First-principles data

crystal  space group  system  functional  atomic volume [Å³ per atom]  expt.
AgBC4N4 (silver tetracyanoborate)  No. 215  -  HSE06  19.3  -
Ag  Im-3m  +3.6% uniaxial strain along [001]  SCC-DFTB (tight binding)  19.2  unstrained Ag (Fm-3m): volume 16.87 Å³/atom (diffraction)
indium aluminum telluride InAlTe2  No. 8  uniaxial [100] strain of +1.5%  PBEsol  29.7  -
Ag2ZnSnSe3Te  No. 8  -  MACE-MPA-0+D3(BJ) (machine-learned potential)  27.3  -
aluminum cesium silver oxide Al2CsAgO4  No. 187  -  r²SCAN+D4  13.0  -
Dy2O3 (dysprosium(III) oxide)  No. 164  -  PET-OMat-S (machine-learned potential)  13.8  Dy2O3 (Ia-3): volume 15.01 Å³/atom (diffraction)
AlB2-type molybdenum diboride  -  uniaxial [1-100] strain of +0.5%  HISS  8.5  unstrained MoB2 (P6/mmm): volume 8.27 Å³/atom (diffraction)
intermetallic Cu2Ag  No. 194  -  MS-PBEl  13.7  -
K6AsBi  No. 187  +0.5% biaxial strain parallel to (10-10)  HSE06  41.9  -
Al8As7Sb  No. 146  -  MACE-MPA-0+D3(BJ) (machine-learned potential)  21.6  -
manganese phosphide Mn3P  No. 63  -  MACE-MPA-0 (machine-learned potential)  11.5  Mn3P (I-4): volume 12.13 Å³/atom (diffraction)
intermetallic TaRu8  No. 139  uniaxial [001] strain of -0.5%  PBEsol  13.8  -
samarium silver germanide SmAg2Ge2  No. 139  -  r2SCAN  20.6  -
TiMnGaC  P-6m2  -  PBEsol  11.8  -
AuGaGeSe4  I-4  -  LDA  23.2  -
intermetallic Mg2Cu  No. 225  -  rVV10  20.6  Mg2Cu (Fddd): volume 18.22 Å³/atom (diffraction)
uranium vanadium carbide UVC2  No. 62  uniaxial [001] strain of +2.25%  PET-OMat-S (machine-learned potential)  12.0  -
Pb5S2SeTe2  No. 107  +1.6% biaxial strain parallel to (110)  LAK  34.4  -
W2NbS5Te  P3m1  -  SCAN+rVV10  19.6  -
Cr5Te6Se2  No. 12  -  PBEsol  23.0  -
zirconium titanium boride ZrTi3B2  No. 2  -0.75% biaxial strain parallel to (100)  r2SCAN  13.8  -
intermetallic TaCoNiGa  No. 216  -  LDA  12.5  -
sodium lithium gold bromide NaLi3Au4Br8  No. 166  -1.2% biaxial strain parallel to (0001)  r2SCAN  27.1  -
intermetallic Mo5Cr  No. 12  uniaxial [010] strain of +1%  PBEsol  14.8  -